DFT results

compound	space group	case	functional	formation energy per atom [eV/atom]	expt.
BaPd2AuSb	P4/nmm	-	DFT (r2SCAN)	-0.68	-
V2F7	P21/c	-	r2SCAN+U+rVV10	-3.06	-
GdNiIr4	P63/mmc	-	DFT (r2SCAN)	-0.36	-
Ba3Ga2GeO8	P21/m	no spin	r2SCAN+U	-2.59	-
Li2BeO2	Amm2	-	r2SCAN+rVV10	-2.30	-
Mn3Ir8Al5	Pm-3m	-	DFT (r2SCAN)	-0.83	-
Mn2O3	C2/c	-	r2SCAN+U	-2.02	Mn2O3 (cubic, Ia-3): formation enthalpy -958 kJ/mol (298 K)
cubic Laves phase ZrMo2	-	-	DFT (PBE)	-0.14	formation enthalpy -17.4 kJ/mol (powder, high-temperature direct synthesis calorimetry)
MoO3	P21/c	-	r2SCAN+rVV10	-2.09	MoO3 (Pnma): formation enthalpy -180 kcal/mol
LiNi3O3F	P4/mmm	-	r2SCAN+U	-1.56	-
CsVMoBr6	P3m1	-	r2SCAN+U	-1.28	-
Cs2YbZnF6	Fm-3m	-	r2SCAN+rVV10	-3.26	-